DFT (PBEsol) gives Nb3Al3C5 in P63/mmc (using the Hf3Al3C5 cell parameters) a density of states N(E) averaged over approximately E_F ± 0.4 eV of 0.328 states/eV per atom.
In the lab, unstrained Mg2Ge (Fm-3m) shows a Debye temperature of 363 K. DFT-LDA gives antifluorite Mg2Ge in Fm-3m (on the lattice of Mg2Si) a polycrystalline P-wave velocity of 6.151 km s⁻¹, a S-wave velocity of the polycrystalline material of 3.847 km s⁻¹ and a Debye temperature from elastic constants of 461.5 K.
DFT (PBEsol) predicts that KLaZrO4 in P4/nmm has a heat of formation of -3.1 eV atom⁻¹.
HSE06 hybrid DFT gives Li2TiWO6 in R3 a computed band gap E_g of 4.2 eV.
DFT (PBE) predicts that ordered Sn0.5Si0.5O2 in P-421m (-0.75% (001) biaxial strain) has a hole eff. mass (directional harmonic avg.) of 1.551 m_e, a strain energy of 1.398 meV atom⁻¹ and a ⟨σ_∥⟩ (tension positive) of -2.566 GPa.
DFT-LDA gives Ru2PS in Pmm2 a heat of formation of -0.3 eV atom⁻¹.
DFT (PBE) predicts that LaGdO3 in P3m1 (+1% (0001) biaxial strain) has a highest spin magnetic moment among all atomic sites of 6.774 μ_B, a strain energy of 2.139 meV atom⁻¹ and a ⟨σ_∥⟩ (tension positive) of 2.307 GPa.
SevenNet-l3i5 (machine-learned potential) predicts that InAlMgO4 in R3m (remark: without LO-TO splitting) has a highest phonon wavenumber at q = 0 (without LO–TO splitting) of 671 cm^-1.
Experiment gives Fe (Im-3m) a volume of 11.73 Å³/atom (diffraction). DFT (PBE) gives Fe in Fm-3m (remark: doubtful) a cell volume per atom of 10 Å³ per atom.
DFT (PBE) predicts that CoAg in P-6m2 has a density of states N(E) averaged over approximately E_F ± 0.2 eV of 1.109 states/eV per atom, a Fermi velocity averaged over the Fermi surface of 3.047 10⁵ m/s, a spin polarization P close to the Fermi level of -73.58 % and a highest spin magnetic moment among all atomic sites of 1.804 μ_B.
WC gives BaPbN2C2S2Cl2 in Pm (uniaxial [010] strain of -2.4%, laterally clamped) a strain energy of 2.099 meV atom⁻¹ and a longitudinal stress in uniaxial tension (+) or compression (−) of -1.340 GPa.
DFT (PBEsol) gives KLaZr2O6 in Amm2 a hole eff. mass (directional harmonic avg.) of 1.392 m_e.
DFT (PBE) predicts that Y10Ge3Si3 in P-62m (-2.25% uniaxial strain along [0001]) (remark: doubtful: the average over energy may be far from the value at the Fermi level itself, and can even change the other way) has a density of states N(E) averaged over approximately E_F ± 0.4 eV of 0.666 states/eV per atom.
DFT-LDA predicts that AuBiO2 in P4mm (remark: doubtful: the average over energy may be far from the value at the Fermi level itself, and can even change the other way) has a density of states N(E) averaged over approximately E_F ± 0.2 eV of 0.209 states/eV per atom.
DFT (PBE) gives Nb4Co7Cu in P2/m (uniaxial [001] strain of +1%) a cell volume per atom of 13 Å³ per atom.
DFT (PBE) gives K3NaCu4Mo4N8 in I-4m2 (at 3 GPa) an a-axis lattice constant of 7.241 angstrom, a lattice parameter c of 12.05 angstrom, a density of 4.679 g/cm^3, an average nearest-neighbor distance of 2.144 angstrom, a shortest bond length from N to its first coordination sphere of 1.964 angstrom and a maximum distance from N to its first-shell neighbors of 2.130 angstrom.
Measurements on unstrained SiC (3C, F-43m) find a smallest direct gap of 6.0 eV (298 K). HSE06 hybrid DFT predicts that 4H-SiC (uniaxial [0001] strain of -3%) has a computed minimum vertical band gap of 4.400 eV.
DFT (PBE) gives ordered Ba0.5Ca0.5F2 in P4/mmm (+3% (001) biaxial strain) a computed band gap E_g of 6.1 eV.
PET-MAD-S 1.6+D3(BJ) (machine-learned potential) gives WMoS4 in P-6m2 (-1% uniaxial strain along [1-100]) a cell volume per atom of 18 Å³ per atom.
DFT (PBE) predicts that SiIn in I-4m2 has a heat of formation of 0.4 eV atom⁻¹.
DFT-LDA predicts that ordered Ga0.5Al0.5N in P3m1 has a heat of formation of -1.3 eV atom⁻¹.
DFT (PBEsol) gives Zr2PO in R-3m (P = 7.5 GPa) a density of states N(E) averaged over approximately E_F ± 0.2 eV of 0.531 states/eV per atom and a Fermi velocity averaged over the Fermi surface of 5.367 10⁵ m/s.
DFT (PBE) gives Sc2PbSnO6 in R-3 a bulk modulus K of 122 GPa.
Measurements on C (Fd-3m) find a transverse speed of sound of 12.35 km/s (295 K, Voigt-Reuss-Hill average of measured elastic constants). Measurements on C (diamond, Fd-3m) find a Poisson's ratio of 0.07 (CVD), a hardness of 8000 kgf/mm², a longitudinal speed of sound of 17.5 km/s and a Debye temperature of 1860 K (approximate). PET-MAD-S 1.6 (machine-learned potential) predicts that lonsdaleite (C) in P63/mmc has an elastic tensor component C44 of 438.5 GPa, a Hill-averaged Poisson ratio of 0.064, an empirically predicted hardness H_V of 74.51 GPa, a polycrystalline P-wave velocity of 17.32 km s⁻¹, a S-wave velocity of the polycrystalline material of 11.82 km s⁻¹ and a Debye temperature from elastic constants of 2154 K.